Q: What does DFT-PBE give for Pd2Ge (space group P63/mmc) (at 12 GPa)?
A: The volume is 14.3 Å³/atom.

Task: estimate the revTPSS result for hexagonal close-packed Al.
Answer: density of states within about 0.2 eV of the Fermi energy 0.415 states/eV per atom and ⟨v_F⟩ 14.63 10⁵ m/s

Q: What does DFT-PBE give for hcp Fe (space group P63/mmc) (remark: doubtful)?
A: The volume is 10.2 Å³/atom.
In the lab, Fe (Im-3m) shows a volume of 11.77 Å³/atom (300 K, diffraction).

Task: estimate the DFT-PBEsol result for Pd2GeSi (space group Pmn21) ((100) in-plane biaxial strain of -1%).
Answer: a-axis lattice constant 3.533 Å, b lattice parameter 5.631 Å, c 6.094 Å, ρ_calc 8.589 g cm⁻³, average nearest-neighbor distance ⟨d_NN⟩ 2.454 Å and d_min(Si–first shell) 2.419 Å

Task: estimate the PET-OMat-S (machine-learned potential) result for Al2AsSb (space group Pmn21).
Answer: Debye temperature (elastic) 325.3 K

Q: What does DFT-PBE give for ScPb2NbO6 (space group Amm2) ((100) in-plane biaxial strain of -3%)?
A: The elastic strain energy is 13.83 meV atom⁻¹ and the ⟨σ_∥⟩ (tension positive) is -5.383 GPa.

Q: What does SCAN give for La3Y3TaNbO14 (space group P1) ((001) in-plane biaxial strain of +0.8%)?
A: The m_h* (harmonic average over directions) is 1.993 mₑ.

Q: What does DFT-PBE give for Cs2BrI (space group P4/mmm) ((001) in-plane biaxial strain of -1%)?
A: The calculated energy gap is 3.68 eV.

Q: What does DFT-PBEsol give for hcp Zn ((11-20) in-plane biaxial strain of +2.25%)?
A: The lowest optical phonon frequency at Γ (imaginary shown as negative) is 65.79 1/cm.

Task: estimate the DFT (LDA) result for InSbSeTe2 (space group R3m).
Answer: second-order elastic constant C44 14.51 GPa

Q: What does DFT (LDA) give for rock-salt SrO (space group Fm-3m)?
A: The electron effective mass m* is 0.51 mₑ.
As measured, SrO (Fm-3m) has an electron mass of 0.77 m_e (polaron, Hall mobility).

Q: What does DFT-PBEsol give for LuAu (space group Pm-3m) (on the lattice of MgAu)?
A: The density of states within about 0.2 eV of the Fermi energy is 0.529 states/eV per atom, the ⟨v_F⟩ is 7.169 10⁵ m/s, the direction-averaged ω_p is 6.723 eV and the product of resistivity and electron mean free path, averaged over directions is 8.753 10⁻¹⁶ Ω m².

Q: What does DFT (LDA) give for GeBi2Te4 (space group I-4m2)?
A: The formation enthalpy is -0.04 eV per atom.
In the lab, GeBi2Te4 (alloy, R-3m) shows a formation enthalpy of -114 kJ/mol, or -0.1688 eV/atom (quantitative DTA).

Task: estimate the r²SCAN+D3(BJ)-ATM result for In3GaSe4 (space group Cm) (+3.6% [010] uniaxial strain).
Answer: elastic strain energy 6.964 meV atom⁻¹ and σ_uniaxial (tensile > 0) 2.117 GPa

Q: What does CHGNet 0.3.0 (machine-learned potential) give for LiZnBiS4 (space group I-4) (at p = 0.5 GPa)?
A: The volume is 24.2 Å³/atom.

Q: What does GFN1-xTB (tight binding) give for MoSi3C4 (space group P3m1)?
A: The volume is 12.0 Å³/atom.